Relaxed structures from a DFT study of Si (Fd-3m) with Zn on 3.12% of the Si sites (1.5×10²¹ cm⁻³); periodic array of neutral dopants, at the undoped r2SCAN lattice

They can include metastable forms, forms that only their symmetry keeps from distorting, and reference structures, such as a clean host or a free molecule. Many lattices were held, and may come from another functional.

A doped cell (ZnSi31), relaxed in r2SCAN on the undoped crystal's lattice:
{"group": "I-43m", "cell": {"a": 10.889}, "sites": [["Si", "6b", 0, 0, 0.5], ["Si", "8c", 0.1263, 0.1263, 0.8737], ["Si", "24g", 0.0007, 0.2502, 0.7498], ["Si", "24g", 0.1243, 0.1243, 0.3745], ["Zn", "2a", 0, 0, 0]]}

A doped cell (ZnSi31, net moment 0.9 μB), relaxed in r2SCAN on the undoped crystal's lattice:
{"group": "I-43m", "cell": {"a": 10.889}, "sites": [["Si", "6b", 0, 0, 0.5], ["Si", "8c", 0.1264, 0.1264, 0.8736], ["Si", "24g", 0.0008, 0.2502, 0.7498], ["Si", "24g", 0.1243, 0.1243, 0.3744], ["Zn", "2a", 0, 0, 0]]}
